crystal & space group & system & functional & remark & result & expt. \\
\hline
SnCdK₂S₄(100) slab & #82 & 14.5 Å film & r2SCAN meta-GGA & - & conduction band minimum below the vacuum level 3.78 eV & - \\
GaZn₄Ca₅(101) slab & #123 & 7.1 Å film & HSE06 hybrid DFT & - & vacuum work function 3.11 eV & - \\
Ca2Au2MgZn3Ga2 & C2 & - & r2SCAN meta-GGA & - & formation energy per atom -0.48 eV per atom & - \\
WZ InP & - & Sb substitutional on In, 1 in 24 & RS-DDH & doubtful & theoretical largest spacing between adjacent energy levels near the Fermi level 0.733 eV & InP (P63mc): band gap = 1.42 eV (nanostructure, 300 K, photoluminescence) \\
ordered Hf₀.₅Ti₀.₅WO₄ & #44 & N substitutional on O (site 1 of 4), 3.12% N & HSE06 hybrid DFT & doubtful: a missing or small moment may come from starting with too little spin, or none & mean density of states in a window of roughly ±0.4 eV centred on EF 0.171 states/eV per atom & - \\
Mn₈Nb₃Si & #156 & neutral Mn vacancy defect (next to 6 Mn), 36-atom cell & r2SCAN meta-GGA & doubtful & mean density of states in a window of roughly ±0.4 eV centred on EF 0.856 states/eV per atom; spin polarization ratio near the Fermi energy -14.84 %; total spin magnetic moment of the cell 28.47 μB; largest single-site spin moment (m_max) 3.144 μB & - \\
Al₃NiY₃ & #2 & neutral Al vacancy defect (next to 2 Al and 3 Ni), 28-atom cell & DFT (PBEsol) & doubtful: it relaxed to a cell whose proportions differ from the given one's by over 8% & mean density of states in a window of roughly ±0.4 eV centred on EF 0.848 states/eV per atom & - \\
ordered Hf₀.₂Ti₀.₈Te₂ & #164 & As substitutional on Te (site 5 of 5), 1 in 30 & optB88-vdW & - & mean density of states in a window of roughly ±0.4 eV centred on EF 0.459 states/eV per atom & - \\
ordered Mg₀.₂₅Zn₀.₇₅S₀.₂₅Se₀.₇₅(010) slab & #8 & 10.0 Å film & r2SCAN+D4 & - & ionization energy 6.19 eV & - \\
KNa4I5 & Immm & - & HSE06 hybrid DFT & - & formation energy per atom -1.51 eV per atom & - \\
GeSi₆C & #38 & - & HSE12 & - & mean density of states in a window of roughly ±0.4 eV centred on EF 0.035 states/eV per atom & - \\
ordered Ti₂MnRh₂AuAl₀.₅Ga₁.₅ & #42 & - & PET-OMat-S (machine-learned potential) & - & formation energy per atom -0.61 eV per atom & - \\
CsRbTlSb & Imm2 & (010) surface, 9.3 Å film & optB88-vdW & - & theoretical band gap 0.00 eV & - \\
ordered In₀.₅Ga₁.₅SbBi & #5 & - & r2SCAN meta-GGA & - & formation energy per atom -0.13 eV per atom & - \\
HgZrS₂(100) slab & #15 & 6.2 Å film & HISS & - & conduction band minimum below the vacuum level 4.34 eV & - \\
Pd₁₄VSc & #123 & - & r2SCAN+rVV10 & - & mean density of states in a window of roughly ±0.4 eV centred on EF 1.073 states/eV per atom; spin polarization ratio near the Fermi energy 16.66 %; largest single-site spin moment (m_max) 1.680 μB & - \\
KH₃Cu₂P₂O₈F₂ & #12 & - & r2SCAN+D3(BJ) & - & largest single-site spin moment (m_max) 0.744 μB & - \\
PtNb₂Si₂ & #127 & Co substitutional on Pt, 1 in 6 & MACE-MPA-0 (machine-learned potential) & - & substitution energy E_sub 0.57 eV & - \\
ordered In₀.₅Al₀.₅I₂ & #11 & neutral Al-on-In antisite, 24-atom cell & r2SCAN+rVV10 & - & mean outward NN displacement Δr around the defect -0.018 angstrom; maximum displacement of a host atom from its unrelaxed position 0.145 angstrom & - \\
AuPd₃Fe & #15 & neutral Fe vacancy defect, 30-atom cell, from the pure elements & r2SCAN meta-GGA & - & defect formation enthalpy ΔHf 1.42 eV & - \\
Pb₆STe₂Se₃ & #12 & - & DFT (PBEsol) & doubtful & reciprocal of the direction-averaged inverse hole effective mass 0.105 m₀ & - \\
Ga₆NiCa & #123 & - & DFT-LDA & doubtful: the average over energy may be far from the value at the Fermi level itself, and can even change the other way & mean density of states in a window of roughly ±0.4 eV centred on EF 0.279 states/eV per atom & - \\
GaAlTe₅ & #82 & - & DFT (PBEsol) & - & volume 30.3 Å³ per atom & - \\
Al₄Ga₃ZnBa₂ & #21 & - & DFT (PBEsol) & - & mean density of states in a window of roughly ±0.4 eV centred on EF 0.298 states/eV per atom & - \\
YMnPt6 & P4/mmm & neutral H interstitial, 32-atom cell, from the pure elements & DFT (PBEsol) & - & defect formation enthalpy ΔHf 0.02 eV & - \\
ZnIr₄Nb₃(110) slab & #123 & 10.1 Å film & HSE06 hybrid DFT & doubtful: it includes the strain energy of another functional's geometry & γ_surf 2.75 J m⁻² & - \\
AlPdCoSc(110) slab & #216 & 8.7 Å film & DFT (PBEsol) & - & avg. NN distance rNN 2.545 angstrom; separation of the film's two opposite outermost atomic planes 6.751 angstrom; separation of the closest pair of atoms 2.420 angstrom & - \\
Sr₄CaCdN₂Bi₂ & #123 & - & BEEF-vdW & - & theoretical band gap 0.00 eV & - \\
Sc3Pt7Si4 & P-1 & Zr substituting for Sc (16-fold site), 1 in 6 & r2SCAN meta-GGA & - & lattice constant a 3.927 angstrom; unit-cell parameter b 7.730 angstrom; c 8.152 angstrom; average bond length at the dopant site (16 nearest neighbors) 3.140 angstrom; relative change in mean atomic volume -0.191 % & - \\
MgSiO₃ perovskite & - & Fe substitutional on Mg, 1 in 8 & MVS & - & total spin magnetic moment of the cell 3.995 μB; largest single-site spin moment (m_max) 3.625 μB & - \\
W₃NbS₄Se₄ & #187 & neutral W-on-Se antisite (site 2 of 2), 36-atom cell, from the pure elements & TM & doubtful: it includes the strain energy of another functional's geometry & defect formation enthalpy ΔHf 4.85 eV & - \\
ordered Mg₀.₂Cd₀.₈Se(100) slab & #82 & 14.4 Å film & DFT (PBEsol) & - & ionization energy 5.61 eV & - \\